Q: What does r2SCAN give for Be2AlF7 in #5 (temperature: 300, grain: 20)?
A: The maximum directional lattice thermal conductivity at 300 K from the Boltzmann transport equation with r2SCAN is 10.77 W/(m·K), the directionally averaged lattice thermal conductivity κl at 300 K for a monoisotopic composition (Peierls–Boltzmann equation, r2SCAN) is 8.47 W/(m·K), the four-phonon contribution to the total scattering rate of heat-carrying phonons at 300 K (BTE, r2SCAN) is 14.3 %, the phonon mean free path at 50% cumulative lattice thermal conductivity at 300 K (BTE, r2SCAN) is 27.6 nm, the lattice thermal conductivity along the a axis at 300 K from the Boltzmann transport equation with r2SCAN is 8.44 W/(m·K) and the r2SCAN lattice thermal conductivity κL in the b direction at 300 K from the phonon Boltzmann equation is 6.81 W/(m·K).

Q: What does r2SCAN give for Cs2PbSi in #112?
A: The shear elastic modulus is 5 GPa and the modulus of elasticity is 12 GPa.

Q: What does PBEsol give for Mg2NiCuGeP in #25?
A: The D_calc is 5.06 g/cm^3, the energy relative to competing phases is 40 meV atom⁻¹ and the DOS at the Fermi level is 0.40 per eV per atom.

Q: What does r2SCAN give for Cu2GaAlSe4 in #121?
A: The magnetization M is 0.00 μ_B/atom.

Task: estimate the r2SCAN+rVV10 result for the (11-20) surface of BeGaAsTe in P3m1.
Answer: valence band maximum below the vacuum level 5.26 eV

Task: estimate the r2SCAN result for CoGa2 in #123.
Answer: ratio of the second-largest to the largest principal plasma energy 1, total solar absorptance of a smooth, flat surface 49 %, light transmittance τv of a layer of thickness 10 nm under daylight illumination 46 %, −Re(ε)/Im(ε) at a wavelength of 555 nm 0.00, R(555 nm) 37 % and difference in %R between polarizations (λ = 555 nm) 8 points

Q: What does r2SCAN+rVV10 give for Bi14O14(TeO3)4TeSe2 in #42?
A: The enthalpy of formation is -1.24 eV/atom.

Task: estimate the r2SCAN result for Ti8N7 in #225.
Answer: D_calc 5.29 g/cm^3, energy relative to competing phases 18 meV atom⁻¹, E_coh per atom 6.59 eV/atom and DOS at the Fermi level 0.64 per eV per atom

Task: estimate the r2SCAN result for CoNi6Cu in #123.
Answer: enthalpy of formation 0.02 eV/atom

Q: What does HSE06 give for BeSbAs in #92?
A: The calculated min. direct gap is 1.81 eV and the calculated E_gap with SO coupling is 1.52 eV.

Task: estimate the HSE06 result for Be2GeSiN4 in #31.
Answer: magnetization M 0.00 μ_B/atom

Task: estimate the linear response in PBEsol result for TlBi2 in P6/mmm.
Answer: λ 1.15
In the lab, TlBi2 (P6/mmm) shows an electron–phonon coupling constant of 1.63 (tunnelling, quoted from Dynes).

Task: estimate the r2SCAN+D4 result for RaHg2Te3 in #63.
Answer: D_calc 8.06 g/cm^3, energy relative to competing phases 95 meV atom⁻¹ and DOS at the Fermi level 0.03 per eV per atom

Task: estimate the PBEsol, harmonic result for Zr2BeGeTe in P-6m2 (element: Ge).
Answer: lowest zone-centre optic phonon wavenumber calculated with PBEsol (negative when imaginary) 138 1/cm, highest Γ-point phonon frequency without LO-TO splitting (PBEsol) 612 1/cm, PBEsol-calculated frequency of the lowest-lying cell-doubling phonon (negative for an unstable mode) 87 1/cm, largest imaginary phonon frequency from PBEsol (shown as negative, 0 if none) 0 1/cm, PBEsol highest phonon frequency ω_max 645 1/cm and centroid of the PBEsol phonon density of states 241 1/cm

Q: What does phonons alone in r2SCAN, at 300 K give for Hf3RuOs2 in #164?
A: The electronic mean free path ℓ at T = 300 K calculated with r²SCAN is 68.6 nm.

Q: What does r2SCAN give for CsAlS2 in #15?
A: The D_calc is 2.97 g/cm^3, the energy relative to competing phases is -79 meV atom⁻¹ and the E_coh per atom is 4.10 eV/atom.

Task: estimate the PBEsol result for Ca2Sc3N4 in R-3m.
Answer: mean atomic volume 14.3 A^3/atom

Q: What does DD-r2SCANH with spin-orbit coupling give for chalcopyrite copper aluminium disulphide?
A: The minimum direct energy gap less the fundamental gap with the dielectric-dependent hybrid DD-r²SCANH is 0.00 eV.

Task: estimate the r2SCAN result for carborundum in #136.
Answer: mean atomic volume 10.8 A^3/atom
Experiment gives SiC (R3m) a volume of 10.35 Å³/atom (diffraction).

Task: estimate the r2SCAN result for Sc9Al3O2 in #164.
Answer: magnetization M 0.26 μ_B/atom

Task: estimate the r2SCAN result for CaCuP3 in #19.
Answer: magnetization M 0.00 μ_B/atom

Q: What does r2SCAN give for NiMn4N5 in #139?
A: The maximum atomic magnetic moment μ_max is 3.24 μB, the saturation magnetization is 0.00 T, the abs((N_↑ − N_↓)/(N_↑ + N_↓)) at EF is 0.00 % and the lowest energy among non-FM spin configurations, referenced to FM is -102.1 meV per magnetic atom.

Task: estimate the r2SCAN result for Nb10C7 in #12.
Answer: mean atomic volume 13.0 A^3/atom

Task: estimate the the Boltzmann equation for a metal (r2SCAN, scaled by Ziman's formula, with PBEsol's spin-orbit correction) result for ZrTa2C2 in #71.
Answer: Ziman resistivity ρe-ph at T = 77 K (r²SCAN plus SOC correction, if any) 2.56 uOhm cm